Q: What does PET-OMAD-S (machine-learned potential) give for TaNbO5 (#11)?
A: The volume is 14 Å³/atom.

Q: What does PBEsol give for TaAl (P4/mmm) (-1% uniaxial strain along [001])?
A: The volume is 16 Å³/atom.

Q: What does PBEsol give for a sheet of InGaSe2 (+2% uniaxial strain along a shortest lattice vector, other dimensions held) (remark: without LO-TO splitting)?
A: The highest-frequency Γ mode without LO–TO splitting is 263 cm^-1.

Q: What does PBE give for Ba2ZrTiO6 (P4/mmm) (+1.5% biaxial strain in the (001) plane) (remark: doubtful)?
A: The harmonic mean of the directional hole effective masses is 1.209 m_0.

Q: What does r2SCAN give for NaLaTi2O6 (P4/mmm) (on the lattice of NaLaHf2O6)?
A: The calculated minimum direct energy gap is 2.293 eV.

Q: What does TPSS give for Si2SnGeO8 (Cmm2)?
A: The calculated minimum direct energy gap is 2.609 eV.

Task: estimate the PBEsol result for Ta2CAl (R-3m).
Answer: formation enthalpy -0.5 eV atom⁻¹

Q: What does PET-OMAD-S (machine-learned potential) give for hexagonal-diamond germanium ([1-100], [0001] shear strain component = +1.5%)?
A: The softest optical mode frequency at q = 0 (negative if unstable) is 56.72 cm^-1.

Task: estimate the PBEsol result for GeHfO4 (#11) (+3% [100] uniaxial strain, lateral dimensions fixed).
Answer: strain energy 4.255 meV per atom and stress along the uniaxial loading direction (positive for tension) 3.839 GPa

Task: estimate the SevenNet-0 (machine-learned potential) result for WMo2Si6 (C222) (+1.5% biaxial strain in the (010) plane, other dimensions held).
Answer: strain energy 8.065 meV per atom and direction-averaged in-plane stress σip (positive for tension) 6.142 GPa

Task: estimate the PBE result for Rb4PdPtC4 (#12) ([010], [100] shear strain component = +3%).
Answer: calculated energy band gap 1.3 eV

Task: estimate the PBEsol result for a sheet of hafnium diselenide.
Answer: VBM depth below vacuum 5.6 eV

Task: estimate the PBEsol result for Ti3VC2N2 (#160).
Answer: formation enthalpy -1.3 eV atom⁻¹

Task: estimate the SevenNet-l3i5 (machine-learned potential) result for ordered Hf0.6Zr0.2Ti0.2N (#44) ((001) plane strained biaxially by +0.75%).
Answer: volume 12 Å³/atom

Q: What does PBEsol give for ordered W0.25Mo0.75 (#123) ((001)-plane biaxial strain: +1.5%, cell clamped out of plane)?
A: The calculated energy band gap is 0.0 eV.

Q: What does PBE give for delta-Al3Ni2 (uniaxial strain ∥ [0001]: +0.8%)?
A: The average lateral strain is -0.143 %.

Task: estimate the PBEsol result for Mn2Te3 (R-3c) (+1.6% biaxial strain in the (0001) plane, other dimensions held).
Answer: average distance from each atom to its closest neighbor 2.658 angstrom and minimum first-shell coordination distance d_min of Te 2.658 angstrom

Q: What does MACE-MPA-0 (machine-learned potential) give for SnSi3Ge4 (P-43m) (+1% biaxial strain in the (001) plane)?
A: The strain energy is 1.399 meV per atom and the direction-averaged in-plane stress σip (positive for tension) is 0.947 GPa.

Task: estimate the PBE result for Ta3Mo3C4 (#156).
Answer: electronic DOS in a window of about ±0.4 eV centered on the Fermi energy 0.475 states/eV per atom

Task: estimate the PBE result for Mg3Zn2CdS3Se3 (#157) (uniaxial strain ∥ [0001]: +1.2%).
Answer: harmonic mean of the directional hole effective masses 0.345 m_0

Task: estimate the PET-OMat-S (machine-learned potential) result for W4Nb (I4/mmm).
Answer: formation enthalpy 0.0 eV atom⁻¹

Q: What does PBE give for Ag3AuCl4 (#139)?
A: The electronic DOS in a window of about ±0.2 eV centered on the Fermi energy is 0.081 states/eV per atom.

Q: What does SevenNet-0 (machine-learned potential) give for Zr2Nb4C3N3 (#156) ((10-10) plane strained biaxially by -2.4%)?
A: The volume is 11 Å³/atom.

Q: What does r2SCAN give for orthorhombic perovskite barium metaplumbate (uniaxial strain ∥ [100]: -1%)?
A: The maximum distance from O to its first-shell neighbors is 2.180 angstrom and the average lateral strain is 0.252 %.

Q: What does HSE06@PBE give for Tl6TeO6 (R-3)?
A: The calculated energy band gap is 2.3 eV.

Task: estimate the PBE result for RhCu3 (#166).
Answer: formation enthalpy 0.0 eV atom⁻¹

Task: estimate the PET-OMAD-S (machine-learned potential) result for ZrAgZnC2 (#119) (remark: without LO-TO splitting).
Answer: highest-frequency Γ mode without LO–TO splitting 647 cm^-1

Task: estimate the r2SCAN result for KYZr2O6 (#123).
Answer: formation enthalpy -3.4 eV atom⁻¹

Q: What does r2SCAN give for Ni2CuSn (#38) (pressure: 6 GPa)?
A: The volume is 13 Å³/atom.
Experimentally, Ni2CuSn (Fm-3m) at ambient pressure has a volume of 13.05 Å³/atom (diffraction).

Task: estimate the r2SCAN result for LiLaTi2O6 (#121) (pressure: 4.5 GPa) (remark: doubtful).
Answer: electron effective mass 0.78 m_0

Q: What does PBE give for wurtzite copper hydride?
A: The calculated minimum direct energy gap is 1.552 eV.

Q: What does GW (G₀W₀@PBEsol) give for KLiSnN2 (#115) ((100)-plane biaxial strain: +1%, cell clamped out of plane)?
A: The calculated minimum direct energy gap is 1.311 eV.